Benchmark for KGdTe4 (P4/nbm)

### Volume
| source | value | notes |
|---|---|---|
| DFT (r2SCAN) | 34.8 Å³/atom | calculated |
| r²SCAN+rVV10 | 33.79 Å³/atom | calculated |
| PET-OMat-S+D3(BJ) (machine-learned potential) | 33.21 Å³/atom | calculated |
| DFT-PBEsol | 33.23 Å³/atom | calculated |
| PET-OMat-S (machine-learned potential) | 35.49 Å³/atom | calculated |
| DFT-PBE | 35.32 Å³/atom | calculated |
| LDA+U | 31.79 Å³/atom | calculated |
| experiment | 33.85 Å³/atom | diffraction |

### Lattice constant c
| source | value | notes |
|---|---|---|
| DFT-PBEsol | 8.768 Å | calculated |
| experiment | 8.676 Å | diffraction |

### Lattice constant a
| source | value | notes |
|---|---|---|
| DFT-PBEsol | 6.744 Å | calculated |
| experiment | 6.843 Å | diffraction |